InAl2Sb3 (I-4m2, No. 119) by PET-OMAD-S (machine-learned potential) -> C44 31.92 GPa, ν (Hill average) 0.274, empirical-model Hv 3.774 GPa, isotropic aggregate VP 4.090 km/s, vt (polycrystal) 2.283 km/s, ΘD (elastic) 241.3 K
Y3TlZnP4 (P-43m, No. 215) by PBE -> C44 6.81 GPa
Cd2ZnSeTe2 (P3m1, No. 156) by PBEsol -> C44 14.26 GPa
Li2BiSbO6 (R3, No. 146) by PET-MAD-S 1.6+D3(BJ) (machine-learned potential) -> C44 102.6 GPa, ν (Hill average) 0.223, isotropic aggregate VP 6.033 km/s, vt (polycrystal) 3.602 km/s, ΘD (elastic) 537.9 K
Na2TaNbO6 (R-3, No. 148) by MACE-MPA-0 (machine-learned potential) -> C44 24.39 GPa, ν (Hill average) 0.326, isotropic aggregate VP 6.025 km/s, vt (polycrystal) 3.059 km/s, ΘD (elastic) 442.1 K
Pd by PBEsol -> C44 76.54 GPa; vs experiment: C44 = 71.37 GPa (single crystal, 293 K, ultrasonic)
Ba2TiZrO6 (P4/mmm) by SevenNet-l3i5 (machine-learned potential) -> C44 90.43 GPa, ν (Hill average) 0.249, isotropic aggregate VP 6.863 km/s, vt (polycrystal) 3.969 km/s, ΘD (elastic) 540.1 K
Mg2TiGeS6 (R3, No. 146) by MACE-MPA-0 (machine-learned potential) -> C44 18.34 GPa, ν (Hill average) 0.361, isotropic aggregate VP 5.312 km/s, vt (polycrystal) 2.475 km/s, ΘD (elastic) 308.2 K
rock-salt ScBi by PBEsol -> C44 21.65 GPa, ν (Hill average) 0.280, isotropic aggregate VP 3.737 km/s, vt (polycrystal) 2.067 km/s, ΘD (elastic) 230.1 K
Ni4GeSi3 (R3, No. 146) by MACE-MPA-0 (machine-learned potential) -> C44 47.75 GPa, ν (Hill average) 0.357, isotropic aggregate VP 5.962 km/s, vt (polycrystal) 2.813 km/s, ΘD (elastic) 415.7 K
YInGa2O6 (R3) by MACE-MPA-0 (machine-learned potential) -> C44 60.30 GPa, ν (Hill average) 0.326, isotropic aggregate VP 6.391 km/s, vt (polycrystal) 3.247 km/s, ΘD (elastic) 473.2 K
CdZnSn2O6 (R3) by SevenNet-l3i5 (machine-learned potential) -> C44 20.72 GPa, ν (Hill average) 0.370, isotropic aggregate VP 5.185 km/s, vt (polycrystal) 2.357 km/s, ΘD (elastic) 338.8 K
GeSSe (P3m1, No. 156) by PBE+D3(BJ) -> C44 10.99 GPa
Y2AuO4 (I4/mmm, No. 139) by WC -> C44 0.66 GPa
Al2PAs (R3m, No. 160) by PET-OMat-S (machine-learned potential) -> C44 37.72 GPa, ν (Hill average) 0.257, empirical-model Hv 6.440 GPa, isotropic aggregate VP 6.603 km/s, vt (polycrystal) 3.774 km/s, ΘD (elastic) 444.5 K
BSb (P63mc) by PET-OMat-S (machine-learned potential) -> C44 71.54 GPa, ν (Hill average) 0.174, empirical-model Hv 12.51 GPa, isotropic aggregate VP 5.913 km/s, vt (polycrystal) 3.716 km/s, ΘD (elastic) 461.8 K
2H-InAs by PBEsol -> C44 21.34 GPa, ν (Hill average) 0.298, empirical-model Hv 3.894 GPa, isotropic aggregate VP 4.011 km/s, vt (polycrystal) 2.150 km/s, ΘD (elastic) 234.7 K; vs experiment: InAs (F-43m): Poisson's ratio = 0.3, Knoop hardness = 3.8 GPa, longitudinal speed of sound = 4.28 km/s, transverse speed of sound = 2.35 km/s; InAs (cubic, F-43m): Debye temperature = 251 K
La2ZnSiO6 (P4/mmm, No. 123) by PET-OMat-S (machine-learned potential) -> C44 66.35 GPa, ν (Hill average) 0.288, isotropic aggregate VP 6.465 km/s, vt (polycrystal) 3.527 km/s, ΘD (elastic) 518.1 K
InAl3O6 (R3, No. 146) by MACE-MPA-0 (machine-learned potential) -> C44 98.88 GPa, ν (Hill average) 0.272, isotropic aggregate VP 8.345 km/s, vt (polycrystal) 4.672 km/s, ΘD (elastic) 725.9 K
CsPt2S3 (R-3m) by MACE-MPA-0 (machine-learned potential) -> C44 8.49 GPa, ν (Hill average) 0.300, isotropic aggregate VP 2.980 km/s, vt (polycrystal) 1.593 km/s, ΘD (elastic) 175.2 K
Sc2AlN3 (P4/mmm, No. 123) by PET-MAD-S 1.6 (machine-learned potential) -> C44 196.6 GPa, ν (Hill average) 0.168, isotropic aggregate VP 10.24 km/s, vt (polycrystal) 6.463 km/s, ΘD (elastic) 969.9 K
MgZnSeTe (R3m, No. 160) by PET-OMat-S (machine-learned potential) -> C44 14.73 GPa, ν (Hill average) 0.311, isotropic aggregate VP 3.938 km/s, vt (polycrystal) 2.061 km/s, ΘD (elastic) 224.9 K
In2ScAl2N5 (R3m, No. 160) by PET-OMat-S (machine-learned potential) -> C44 46.16 GPa, ν (Hill average) 0.309, isotropic aggregate VP 6.839 km/s, vt (polycrystal) 3.593 km/s, ΘD (elastic) 501.8 K
Na4HgAs2 (R-3m) by PET-OMat-S (machine-learned potential) -> C44 6.47 GPa, ν (Hill average) 0.267, isotropic aggregate VP 3.161 km/s, vt (polycrystal) 1.783 km/s, ΘD (elastic) 192.3 K
AlN (P-6m2, No. 187) by r²SCAN+rVV10 -> C44 37.63 GPa, ν (Hill average) 0.285; vs experiment: AlN (P63mc): Poisson's ratio = 0.24 (ceramic, substrate material)
In2TeSe (R3m, No. 160) by PBE+D4 -> C44 10.69 GPa, ν (Hill average) 0.278
In2GaAlS6 (R3, No. 146) by MACE-MPA-0 (machine-learned potential) -> C44 18.80 GPa, ν (Hill average) 0.359, isotropic aggregate VP 5.162 km/s, vt (polycrystal) 2.421 km/s, ΘD (elastic) 297.1 K
W by LDA -> C44 145.4 GPa, ν (Hill average) 0.303, isotropic aggregate VP 5.286 km/s, vt (polycrystal) 2.811 km/s, ΘD (elastic) 375.9 K; vs experiment: C44 = 157 GPa (single crystal, 298 K), Poisson's ratio = 0.28 (polycrystal, 295 K), longitudinal speed of sound = 5410 m/s, transverse speed of sound = 2840 m/s (bcc), Debye temperature = 315 K (average value)
ZnIr (Pm-3m) by r2SCAN -> C44 127.8 GPa, ν (Hill average) 0.323, isotropic aggregate VP 4.676 km/s, vt (polycrystal) 2.390 km/s, ΘD (elastic) 334.1 K
t-Te by PBE+D3(BJ) (remark: doubtful) -> C44 47.50 GPa, ν (Hill average) 0.232; vs experiment: C44 = 31.2 GPa (trigonal, single crystal, constant electric field), Poisson's ratio = 0.33 (hexagonal)
Hg2SSe (P-4m2, No. 115) by PET-OMAD-S (machine-learned potential) -> C44 18.97 GPa, ν (Hill average) 0.384, isotropic aggregate VP 3.013 km/s, vt (polycrystal) 1.309 km/s, ΘD (elastic) 146.7 K
MnFeCo3Ni3 (P4mm, No. 99) by MACE-MPA-0 (machine-learned potential) -> C44 122.1 GPa